First-principles data

Crystal  Symmetry  Case  Functional  Remark  Result  expt.
Cr3Rh13  Amm2  -  DFT-PBEsol  -  net magnetization 0.16 Bohr magnetons per atom  -
C7H7ClO4  P-1  -  DD-PBE0  -  theoretical direct band gap 5.612 eV  -
V2AuAl  I4/mmm  on the lattice of Ta2AuAl  PET-MAD-S 1.6 (machine-learned potential)  -  C44 62.89 GPa; Poisson's ratio ν_H in the Hill approximation 0.268  -
In4Al3Sb7  R3m  R3m order with 43% unlike pairs  DFT-r2SCAN  -  energy per atom referenced to the R3m-ordered phase with 29% unlike pairs -0.853 meV/atom  -
simple cubic bismuth  Pm-3m  -  DFT-PBEsol  -  calculated density 10.37 g/cm^3; average nearest-neighbour interatomic distance 3.223 Å; a-axis length 3.223 Å; average distance from the Bi site to its 6 nearest neighbors 3.223 Å  Bi (R-3m): density = 9747 kg/m³ (293 K)
AlGa2N3  P-3m1  -  rev-vdW-DF2  -  V/N 15.6 A^3/atom  -
Sr3BiO6  R-3  -  MACE-MPA-0 (machine-learned potential)  -  modulus of rigidity (Hill average) 34.64 GPa; Young's modulus (Voigt–Reuss–Hill average) 88.93 GPa; C11 135.8 GPa; C12 55.93 GPa; C13 36.57 GPa; C33 99.18 GPa  -
CuTlS2  P-4m2  -  rSCAN  -  formation energy -0.35 eV per atom  CuTlS2 (I-42d): formation enthalpy = -98.61 kJ/mol (298 K, EMF with liquid electrolyte)
tellurium (Te)  R-3  at 1 GPa  DFT-PBEsol  -  V/N 31.7 A^3/atom  Te (P3121) at ambient pressure: volume = 33.94 Å³/atom (diffraction)
HgAlInSe2Te2  C2  -  DFT-PBEsol  -  formation energy -0.42 eV per atom  -
AuCuAs2O2Se2  P-4m2  -  revTPSS  doubtful: it includes the strain energy of another functional's geometry  formation energy -0.26 eV per atom  -
C14H14N4O6  P-1  at 3 GPa  HSE06+D3(BJ)  -  V/N 7.9 A^3/atom  C14H14N4O6 (P-1) at ambient pressure: volume = 8.87 Å³/atom (100 K, diffraction)